{"compound": "CuAlGe2O6", "space_group": "R3", "system": "at 8 GPa", "method": "rigid-ion Morse (force field)", "remark": "without LO-TO splitting", "highest Γ-point phonon frequency [cm⁻¹]": 948}
{"compound": "Ge1 Pt1 Sr1 Zn2", "space_group": "I4mm, tetragonal", "system": "on the lattice of SrMg2PtGe", "method": "SG4", "near-Fermi-level density of states (DOS, window half-width ≈ 0.2 eV) [states/eV per atom]": 0.499}
{"compound": "Cd1 Hg1 Mg2 S5 Zn1", "space_group": "Cm, monoclinic", "method": "optB88-vdW", "remark": "doubtful: it includes the strain energy of another functional's geometry", "E_f [eV atom⁻¹]": -1.03}
{"compound": "Rb3SbSe4", "space_group": "I-43m", "method": "vdW-DF2", "mean atomic volume [A^3/atom]": 38.7}
{"compound": "Al3 As2 Sb1", "space_group": "I-4m2, tetragonal", "system": "+2.25% biaxial strain in the (110) plane, other dimensions held", "method": "PBEsol", "theoretical band gap [eV]": 0.88}
{"compound": "Hg3 Mg1 S2 Se4 Zn2", "space_group": "P1, triclinic", "method": "r²SCAN", "volumetric mass density [g/cc]": 6.222, "mean distance to the closest neighbouring atom [Å]": 2.457, "lattice parameter along the a axis [Å]": 7.195, "unit cell dimension b [Å]": 7.195, "lattice parameter c [Å]": 7.207, "average distance between Mg and its 4 nearest neighbours [Å]": 2.539}
{"compound": "SrPtSeO6", "space_group": "P312", "system": "on the lattice of SrPtWO6", "method": "LDA", "direction-averaged optical dielectric constant": 5.118, "long-wavelength refractive index n∞ averaged over polarisation directions": 2.262, "birefringence (ne − no)": -0.639}
{"compound": "TiNbRu4Al2", "space_group": "Pmm2", "method": "PBEsol", "remark": "without LO-TO splitting", "highest Γ-point phonon frequency [cm⁻¹]": 364}
{"compound": "Al5P2As2Sb", "space_group": "R3m", "system": "at 3 GPa", "method": "PBE0", "theoretical band gap [eV]": 1.45}
{"compound": "PdTeSe4", "space_group": "P2/m", "method": "PBEsol", "mean atomic volume [A^3/atom]": 22.4}
{"compound": "Mo2 S5 Se1 Ta1", "space_group": "P3m1, trigonal", "method": "r²SCAN+D3(BJ)", "E_f [eV atom⁻¹]": -1.07}
{"compound": "Be1 Bi2 Cs4", "space_group": "R-3m, rhombohedral", "method": "SG4", "mean atomic volume [A^3/atom]": 50.9}
{"compound": "Al2 Mo3 V6 Zn1", "space_group": "Immm, orthorhombic", "method": "PBEsol", "near-Fermi-level density of states (DOS, window half-width ≈ 0.4 eV) [states/eV per atom]": 1.031, "G_Hill [GPa]": 47.81, "polycrystalline Young's modulus (Hill) [GPa]": 132.7, "maximum zone-centre phonon frequency ω_max of the modelled cell [cm⁻¹]": 369.3, "mixing energy relative to V2MoAl and V2MoZn in the Fm-3m structure [meV atom⁻¹]": -1.017, "Hill-averaged Poisson ratio": 0.388}
{"compound": "C1 Ge2 Pb1 Si2", "space_group": "P3m1, trigonal", "system": "+3% biaxial strain in the (11-20) plane", "method": "r²SCAN", "near-Fermi-level density of states (DOS, window half-width ≈ 0.2 eV) [states/eV per atom]": 0.063, "strain energy per atom [meV atom⁻¹]": 20.39, "average of the two in-plane principal stresses (tension taken as positive) [GPa]": 5.058}
{"compound": "Hf1 Sc1 Zr3", "space_group": "Cm, monoclinic", "system": "+2.4% biaxial strain in the (001) plane, other dimensions held", "method": "r²SCAN", "mean distance to the closest neighbouring atom [Å]": 3.190, "distance from hafnium to the closest atom in its first coordination shell [Å]": 3.216, "distance from Hf to its farthest first-shell neighbor [Å]": 3.299}
{"compound": "Hg4 Pb2 S3 Se3", "space_group": "P1, triclinic", "system": "+2% biaxial strain in the (001) plane", "method": "r²SCAN", "lowest q = 0 optical phonon frequency ν_opt (minus sign if imaginary) [cm⁻¹]": 15.12, "direction-averaged optical dielectric constant": 8.263, "long-wavelength refractive index n∞ averaged over polarisation directions": 2.875}
{"compound": "L12 TaRh3", "experimental value": "volume 14.38 Å³/atom (diffraction)", "method": "r²SCAN+rVV10", "mean atomic volume [A^3/atom]": 14.4}
{"compound": "As1 Ba1 Br2 Sb1 Sr3", "space_group": "Pm, monoclinic", "method": "PET-MAD-S 1.6 (machine-learned potential)", "G_Hill [GPa]": 16.53, "polycrystalline Young's modulus (Hill) [GPa]": 40.93, "maximum zone-centre phonon frequency ω_max of the modelled cell [cm⁻¹]": 160.3, "mixing energy relative to Sr4AsSbBr2 and Ba4AsSbBr2 in the P2/m structure [meV atom⁻¹]": -0.558, "Hill-averaged Poisson ratio": 0.238, "isotropic aggregate VP [km s⁻¹]": 3.343}
{"compound": "Cs1 F7 Lu1 Y1", "space_group": "Amm2, orthorhombic", "method": "HSE12", "theoretical band gap [eV]": 9.47}
{"compound": "TaRu2Cu", "space_group": "Fm-3m", "method": "HSE06", "near-Fermi-level density of states (DOS, window half-width ≈ 0.2 eV) [states/eV per atom]": 1.045, "average band velocity magnitude at EF [10⁵ m/s]": 3.273}
{"compound": "Fe3 P2 Ti2", "space_group": "R3m, rhombohedral", "method": "HSE06", "theoretical band gap [eV]": 1.87}
{"compound": "Cd1 S1 Te5 Zn5", "space_group": "Cm, monoclinic", "method": "PET-OMAD-S (machine-learned potential)", "Debye temperature (elastic) [K]": 217.7}
{"compound": "2H-tungsten(IV) selenide", "system": "+2.25% biaxial strain in the (0001) plane, other dimensions held", "experimental value": "unstrained WSe2 (P63/mmc): highest zone-centre phonon 310 cm⁻¹ (resonant Raman scattering)", "method": "GFN1-xTB (tight binding)", "remark": "without LO-TO splitting", "highest Γ-point phonon frequency [cm⁻¹]": 301}
{"compound": "F1 Gd1 Te1", "space_group": "P4/nmm, tetragonal", "method": "PBEsol", "bulk modulus B [GPa]": 79}